Computed values

* gray tin (tin), uniaxially strained by +1% along [111]: DFT-PBEsol (remark: without LO-TO splitting) highest Γ-point phonon frequency 182 cm⁻¹ [observed: Sn (diamond cubic (alpha-Sn), Fd-3m): highest zone-centre phonon 198 cm⁻¹ (film, 300 K, Raman spectroscopy)]
* hcp Mg [P63/mmc], +1.5% biaxial strain in the (0001) plane: DFT-PBEsol (remark: without LO-TO splitting) highest Γ-point phonon frequency 254 cm⁻¹ [observed: unstrained Mg (hcp, P63/mmc): highest zone-centre phonon 7.23 THz (290 K, Γ3+ mode, from force-constant fit to measured phonon data)]
* hafnium niobium carbide (HfNbC2) [P4/mmm]: DFT-PBEsol (remark: without LO-TO splitting) highest Γ-point phonon frequency 627 cm⁻¹
* Pb2SnS2Se [I4/mmm], under biaxial strain of +1.5% in the (001) plane: DFT-PBEsol (remark: without LO-TO splitting) highest Γ-point phonon frequency 177 cm⁻¹
* ZrSiC2 [R3m]: PET-MAD-S 1.6+D3(BJ) (machine-learned potential) (remark: without LO-TO splitting) highest Γ-point phonon frequency 787 cm⁻¹
* AlB2-type NbB2 [P6/mmm], at 2 GPa: DFT-PBEsol (remark: without LO-TO splitting) highest Γ-point phonon frequency 826 cm⁻¹
* indium(I) chloride [Cmcm]: PET-OMAD-S (machine-learned potential) (remark: without LO-TO splitting) highest Γ-point phonon frequency 131 cm⁻¹
* rock-salt YS [Fm-3m]: PET-OMat-S (machine-learned potential) (remark: without LO-TO splitting) highest Γ-point phonon frequency 282 cm⁻¹